DFT results

Compound; Space group; Case; Functional; Remark; Result; measured
K₃BrI₂; P3̄m1, no. 164; -; DFT-PBE; -; energy of formation -1.68 eV/atom; -
cadmium iodide; -; two-dimensional structure, under an in-plane biaxial strain of +3%; PBEsol+D3; without LO-TO splitting; top optical phonon 151 cm-1; -
ScPb2NbO6; Amm2; -1% biaxial strain in the (001) plane; BLYP; -; hole mass (harmonic mean over directions) 0.619 m_e; -
tetragonal BiOBr; P4/nmm; -; GW (G₀W₀@PBE); -; calculated smallest direct gap 3.552 eV; smallest direct gap = 3.0 eV (293 K, optical absorption)
BST50; P4/mmm, no. 123; (100) plane strained biaxially by +0.75%; DFT-PBEsol; -; "energy relative to the unstrained cell 1.443 meV/atom; mean in-plane stress, positive in tension 2.623 GPa"; -
Ga₃Se₂S; -; two-dimensional structure; DFT (r2SCAN); doubtful; mean electron mass 0.21 m_e; -
GeSi₁₁; Cm, no. 8; -; GFN1-xTB (tight binding); -; "hole mass (harmonic mean over directions) 0.287 m_e; shear modulus (Hill average) 45.51 GPa; Young's modulus (Hill average) 115.5 GPa; Poisson's ratio (Hill average) 0.269; Vickers hardness (empirical estimate) 6.872 GPa"; -
Rb2Zn3GeAs4; C222; -; PET-MAD-S 1.6 (machine-learned potential); -; volume 24.8 Å³/atom; -
LaBiAl2O6; P4/mmm; -; DFT-PBE; -; volume 11.0 Å³/atom; -
Ba3Al2Si2; Immm; +2% biaxial strain in the (010) plane; DFT-PBEsol; -; volume 31.1 Å³/atom; unstrained Ba3Al2Si2 (Immm): volume = 29.86 Å³/atom (diffraction)
anti-CdI2-type Ti2O; P-3m1; -; DFT-PBEsol; -; "lattice constant a 2.953 Å; lattice constant c 4.728 Å; density 5.196 g/cm³; mean distance to the nearest neighbour 2.111 Å; shortest distance from Ti to its first shell of neighbours 2.111 Å; longest distance from Ti to its first shell of neighbours 2.111 Å"; a = 2.96 Å (anti-CdI2 type, 298 K), density = 5 g/cm³ (hexagonal, X-ray density)
molybdenum ditelluride; -; two-dimensional structure, under an in-plane biaxial strain of -2.4%; DFT (LDA); -; lowest optical phonon at the zone centre (negative if imaginary) 119.9 cm⁻¹; -
InAl₂BP₄; P3m1, no. 156; -; PET-MAD-S 1.6 (machine-learned potential); -; volume 19.6 Å³/atom; -
CsS₂; I4/mmm, no. 139; -; DFT-PBEsol; -; "density 3.295 g/cm³; mean distance to the nearest neighbour 2.421 Å; lattice constant a 4.818 Å; lattice constant c 8.556 Å; mean distance from the S site to its first shell of neighbours 1.989 Å"; -
FeCoPtNi; Pmmm, no. 47; +2% [010] uniaxial strain, lateral dimensions fixed; DFT-PBEsol; -; "mean distance to the nearest neighbour 2.568 Å; shortest distance from Co to its first shell of neighbours 2.568 Å; longest distance from Co to its first shell of neighbours 2.604 Å"; -
WC-type MoN; P-6m2; -; SevenNet-0 (machine-learned potential); -; volume 10.3 Å³/atom; MoN (P63mc): volume = 10.01 Å³/atom (diffraction)